First-principles data

Task: estimate the HSE06@PBE result for a (010)-oriented surface of Cd3Se2S in Cmc21 (film thickness 3.7 Å).
Answer: calculated E_gap 2.66 eV

Q: What does DFT (PBEsol) give for a nanosheet of AlCr3O4Cl4?
A: The E_vac − E_VBM is 5.59 eV.

Q: What does DFT (PBEsol) give for a (11-20)-oriented surface of Al2AsBi in R3m (film thickness 6.4 Å)?
A: The average nearest-neighbor distance ⟨dNN⟩ is 2.532 Å, the slab thickness between the outermost nuclei is 5.096 Å and the closest atom–atom distance is 2.442 Å.

In experiments on the (110) surface of ZnSe (F-43m), the electron affinity is 4.12 eV ((110) face, photoemission ionisation energy minus band gap).
Q: What does PBE+D4 give for the (110) surface of zinc-blende ZnSe in F-43m (8.0 Å film)?
A: The electron affinity is 3.70 eV.

Q: What does DFT-LDA give for a V_{Sb}× center in AlInPSb in Pmm2 (32 atoms per supercell)?
A: The total spin moment per cell is 0.961 μ_B and the maximum spin magnetic moment on a single atom is 0.213 μ_B.

Q: What does SevenNet-0 (machine-learned potential) give for Zn3Al in P63/mmc?
A: The second-order elastic constant C44 is 8.02 GPa, the maximum zone-centre phonon frequency ω_max of the modelled cell is 237.8 1/cm, the ΔH_mix from the P63/mmc end members Al and Zn is 16.52 meV/atom, the Poisson's ratio (Hill) is 0.400, the vL (polycrystal) is 3.562 km/s and the speed of sound (shear waves, polycrystal) is 1.453 km/s.

Task: estimate the DFT (PBE) result for a (100)-oriented surface of FeLaSi in P4/nmm (film thickness 4.0 Å) (remark: doubtful).
Answer: calculated E_gap 0.00 eV

Q: What does WC give for a (010)-oriented surface of Al3GaIn2P3As3 in Cm (film thickness 18.2 Å) (remark: doubtful: it includes the strain energy of another functional's geometry)?
A: The surface energy σ is 0.81 J/m².

Measurements on bulk SnS2 (P-3m1) find a smallest direct gap of 2.88 eV (optical measurement).
Q: What does HSE06@PBE give for a (110)-oriented surface of tin disulfide in I-42d (film thickness 6.1 Å)?
A: The calculated lowest direct band-gap energy E_dir is 2.062 eV.

Task: estimate the rVV10 result for Zn6Cd3Mg3Se8S4 in Cm (remark: doubtful: it includes the strain energy of another functional's geometry).
Answer: E_mix (ref. MgCdZn2S4 and MgCdZn2Se4, both P3m1) 3.108 meV/atom

Q: What does RPBE give for Y2Lu2O3S3 in Pm (remark: doubtful: it includes the strain energy of another functional's geometry)?
A: The E_mix (ref. Y4O3S3 and Lu4O3S3, both Pm) is 4.177 meV/atom.

Task: estimate the vdW-DF-cx result for a Nb_{W} center (site 2 of 2) in W3TaSi8 in P4/mmm (1-in-6 replacement) (remark: doubtful: it includes the strain energy of another functional's geometry).
Answer: ΔE_sub -0.46 eV